DFT results

compound; space group; system; measured; functional; remark; result
Bi2O8SbV; No. 82; at a pressure of 10 GPa; -; r2SCAN meta-GGA; -; static dielectric constant ε0 34.3
CaMg3Se4; No. 8; -; -; HSE12s; -; computed minimum vertical band gap 3.552 eV
AlSiTe3; No. 12; +1.5% biaxial strain parallel to (001); -; r²SCAN+rVV10; -; mean atomic volume 29.9 Å^3/atom
MoNa2O2Se2; No. 15; -; -; DFT (PBEsol); -; "crystallographic density Dx 3.645 g/cm^3; average nearest-neighbor distance ⟨dNN⟩ 2.093 Å; a-axis lattice constant 11.59 Å; unit-cell edge length b 6.612 Å; length of lattice vector c 9.320 Å; β (conventional cell) 122.2 deg"
AlAs3Bi3In5; No. 156; -; -; PET-MAD-S 1.6 (machine-learned potential); -; compression modulus 45 GPa
CuMo3Ru2; No. 123; -; -; PET-MAD-S 1.6 (machine-learned potential); -; heat of formation 0.16 eV/atom
Ag2MgSe4Si; No. 121; -; -; HSE06 hybrid DFT; -; lowest zone-center optical phonon frequency (negative if imaginary) 43.34 cm^-1
ClHfS2Tl; No. 11; uniaxial strain ε = -3% along [010]; -; DFT (PBEsol); -; lowest zone-center optical phonon frequency (negative if imaginary) 26.71 cm^-1
Be2CdSe5Zn2; No. 160; -; -; r2SCAN meta-GGA; -; mean atomic volume 21.6 Å^3/atom
As2OSSe; No. 1; -; -; r²SCAN+D3(BJ); -; maximum distance from As to its first-shell neighbors 2.497 Å
CuGaGe; No. 129; -; -; PET-MAD-S 1.6 (machine-learned potential); -; compression modulus 88 GPa
As2HfRh2Zr; No. 115; -; -; PET-OMat-S (machine-learned potential); without LO-TO splitting; highest-frequency Γ mode without LO–TO splitting 226 cm^-1
Cd3STe4Zn2; No. 8; -; -; DFT (PBEsol); -; heat of formation -0.43 eV/atom
Ag3RbS2; P-4m2; at 0.5 GPa; -; WC; -; computed bandgap energy 0.00 eV
CuGa2LiO4; No. 187; -; -; HSE06 hybrid DFT; -; computed bandgap energy 2.19 eV
Al3Cu; No. 221; constrained to the TiAl3 lattice; -; r2SCAN meta-GGA; -; "average nearest-neighbor distance ⟨dNN⟩ 2.797 Å; avg. NN distance at the Cu site (12 neighbors) 2.797 Å"
HfS3SeTa; No. 156; -; -; rVV10; without LO-TO splitting; highest-frequency Γ mode without LO–TO splitting 336 cm^-1
Ta3W; P2/m; -; -; rMS-RPBEl; -; "mean density of states in a window of roughly ±0.2 eV centred on EF 0.999 states/eV per atom; mean Fermi speed 4.916 10⁵ m/s"
CoPt4Ni; P4/mmm; -; -; r2SCAN meta-GGA; -; compression modulus 244 GPa
Ag2SSiTe3Zn; No. 8; -; -; r²SCAN+SOC; -; computed minimum vertical band gap 0.548 eV
YLiO2; R-3m; -; YLiO2 (P21/c): volume = 12.87 Å³/atom (diffraction); DFT-LDA; -; mean atomic volume 14.4 Å^3/atom
NbP2 (niobium diphosphide); No. 12; uniaxial strain ε = +3.6% along [010]; -; PET-OMat-S (machine-learned potential); -; lowest zone-center optical phonon frequency (negative if imaginary) 144.4 cm^-1
ordered Cs0.75Rb1.25Te; No. 6; -; -; r2SCAN meta-GGA; -; CBM effective mass 0.29 mₑ
BIn2P3; No. 119; uniaxial strain ε = -1.5% along [001]; -; TPSS; -; "strain energy 1.586 meV/atom; longitudinal stress in uniaxial tension (+) or compression (−) -1.524 GPa"